DFT results

According to hybrid DFT (HSE06), As4BeGe2Hg in I-4, No. 82 has a calculated band gap Eg of 0.87 eV.
According to hybrid DFT (HSE06), ordered Cu2Sn0.5Ge0.5STe2 in Pmm2, No. 25 (periodic 1/1 multilayer) has a volume per atom of 24.9 Å³/atom.
At the PET-OMat-S (machine-learned potential) level, AlCoNiTa in R-3m, No. 166 (periodic 2/2 multilayer) shows a volume per atom of 13.2 Å³/atom.
At the rev-vdW-DF2 level, NbSeSH in R3m (1 + 1 superlattice) shows an E_f of -0.92 eV/atom.
According to PBEsol+D3(BJ), AlSb (aluminum antimonide) in P42/mnm, No. 136 has a volume per atom of 29.9 Å³/atom. Measurements on AlSb (F-43m) find a volume of 28.86 Å³/atom (diffraction).
At the OFR2 level, FeKO3 in Pm-3m, No. 221 shows an electronic DOS in a window of about ±0.4 eV centered on the Fermi energy of 0.398 states/eV per atom, a near-EF spin polarization of -52.47 % and a max. atomic spin moment ms of 2.584 μB.
At the LAK level, TiPtCuAu in I-4m2 (remark: doubtful: it includes the strain energy of another functional's geometry) shows an E_f of -0.41 eV/atom.
According to DFT (r2SCAN), Ni3Pt in P63/mmc, No. 194 has an E_f of -0.06 eV/atom.
At the DFT (r2SCAN) level, AgAu8PdSr2 in P-6m2, No. 187 (periodic 2/2 multilayer) shows an electronic DOS in a window of about ±0.4 eV centered on the Fermi energy of 0.336 states/eV per atom.
At the rigid-ion Morse (force field) level, ordered Mg0.5Zn0.5O in P4/mmm, No. 123 (periodic 3/3 multilayer) shows a bulk modulus of 178 GPa.
At the hybrid DFT (HSE06) level, ordered Ba0.5Sr0.5Pb2 in P2/m, No. 10 (periodic 1/1 multilayer) shows an E_f of -0.50 eV/atom.
According to DFT-PBEsol, Co4NiPt in P21/m (4 + 4 superlattice) has a total magnetic moment per atom of 1.29 μB/atom.
At the TASK level, AlAuCuSc4Zn in R3m, No. 160 (periodic 1/1 multilayer) shows an electronic DOS in a window of about ±0.4 eV centered on the Fermi energy of 0.575 states/eV per atom.
According to DFT-PBEsol, ordered Sc0.5Al0.5N in Pmc21, No. 26 has a lattice parameter a of 3.397 Å, a b-axis length of 6.101 Å, a length of lattice vector c of 4.517 Å, a ρ of 3.546 g/cm3, a mean nearest-neighbour distance of 1.937 Å and an average distance from Al to its 4 nearest neighbors of 1.940 Å.
According to DFT (r2SCAN), CoFe4NiPt6 in P4/mmm, No. 123 (periodic 1/1 multilayer) has a ρ of 15.29 g/cm3, a mean nearest-neighbour distance of 2.664 Å, a lattice parameter a of 2.715 Å, a length of lattice vector c of 22.27 Å, an average distance from Ni to its 12 nearest neighbors of 2.664 Å and an average distance from Co to its 12 nearest neighbors of 2.678 Å.
At the r2SCAN+D3(BJ) level, ZrTiSe2S2 in P21/m (2 + 2 superlattice) shows a calculated band gap Eg of 0.27 eV.
According to PET-OMat-S (machine-learned potential), Mn2FeGa in P4/mmm (remark: doubtful: it relaxed to a cell whose proportions differ from the given one's by over 8%) has a bulk modulus of 138 GPa.
According to EAM (force field), Ni2Ta3 in I4/mmm, No. 139 has an elastic stiffness c44 of 58.84 GPa and a Poisson's ratio (Voigt–Reuss–Hill average) of 0.392.
According to hybrid DFT (HSE06), AgGaS2 (silver thiogallate) in P-4m2, No. 115 has a calculated band gap Eg of 1.78 eV. In the lab, AgGaS2 (I-42d) shows a band gap of 2.73 eV.
At the PBEsol+DMFT level, CoGaMnRh in F-43m, No. 216 shows a highest long-lived on-site d-electron moment in the paramagnetic (PM) phase of 3.575 μB and a maximum instantaneous local moment of a d shell of 3.737 μB.
According to PET-MAD-S 1.6 (machine-learned potential), Mg3ZnSeSTe2 in Pm (2 + 2 superlattice) has a modulus of rigidity (Hill average) of 18.60 GPa, a VRH Young's modulus of 49.07 GPa, a Poisson's ratio (Voigt–Reuss–Hill average) of 0.319, an isotropic aggregate VP of 4.304 km/s, an isotropic aggregate VS of 2.219 km/s and a θD from elastic constants of 244.4 K.
According to BLYP, CoFeGeRu in P3m1, No. 156 (periodic 3/3 multilayer) has an electronic DOS in a window of about ±0.4 eV centered on the Fermi energy of 0.900 states/eV per atom, a near-EF spin polarization of -33.97 % and a max. atomic spin moment ms of 2.854 μB.
According to SevenNet-l3i5 (machine-learned potential), BaSrAu2P2 in Pmm2 (2 + 2 superlattice) has a modulus of rigidity (Hill average) of 17.13 GPa, a VRH Young's modulus of 46.39 GPa, a Poisson's ratio (Voigt–Reuss–Hill average) of 0.354, an isotropic aggregate VP of 3.190 km/s, an isotropic aggregate VS of 1.517 km/s and a θD from elastic constants of 173.0 K.
At the DFT (r2SCAN) level, Al2InY in P4/mmm, No. 123 shows an electronic DOS in a window of about ±0.4 eV centered on the Fermi energy of 0.325 states/eV per atom.
At the HISS+SOC level, F2SSc2Se in P4mm, No. 99 (periodic 1/1 multilayer) shows a conduction-band effective mass of 0.42 m0.
According to DFT (LDA), Ag2As2Sn in P-3m1, No. 164 has an electronic DOS in a window of about ±0.4 eV centered on the Fermi energy of 0.428 states/eV per atom.
At the PET-OMAD-S (machine-learned potential) level, ordered Ba0.5Ca0.5Si2 in P6/mmm, No. 191 (periodic 2/2 multilayer) shows an elastic stiffness c44 of 40.18 GPa and a Poisson's ratio (Voigt–Reuss–Hill average) of 0.396.
At the DFT-PBEsol level, Co4IrNi in C2, No. 5 shows a volume per atom of 11.1 Å³/atom.
According to hybrid DFT (HSE06), Ca6Mg2CN in P4/mmm (1 + 1 superlattice) has an E_f of -0.08 eV/atom.
At the SCAN level, Mo2SiGe3 in Amm2 (remark: doubtful: it includes the strain energy of another functional's geometry) shows an E_f of -0.26 eV/atom.
According to DFT-PBEsol, ordered Cs0.5K0.5BaSb in P-6m2, No. 187 (periodic 2/2 multilayer) (remark: doubtful) has a static relative permittivity of 21.4.
At the SevenNet-l3i5 (machine-learned potential) level, ordered Hf0.5Ti0.5Fe4Zn in P-4m2, No. 115 (periodic 2/2 multilayer) shows an E_f of -0.20 eV/atom.